How well do first-principles methods describe Li3Ni2SbO6 (C2/m)?

Curie-Weiss temperature: calculated: r²SCAN+U 16 K | lab: 8 K (polycrystal, approximate, Curie-Weiss fit above 100 K, magnetic susceptibility)
Volume: calculated: PET-OMat-S (machine-learned potential) 9.617 Å³/atom; AM05 9.474 Å³/atom; PBE+U 9.63 Å³/atom; SevenNet-0 (machine-learned potential) 9.704 Å³/atom; r²SCAN 9.31 Å³/atom; r²SCAN+rVV10 9.203 Å³/atom; DFT-LDA 8.908 Å³/atom; r²SCAN+U 9.35 Å³/atom; GGA-PBEsol 9.256 Å³/atom; GGA-PBE 9.65 Å³/atom; HSE 9.33 Å³/atom | lab: 9.40 Å³/atom (298 K, diffraction)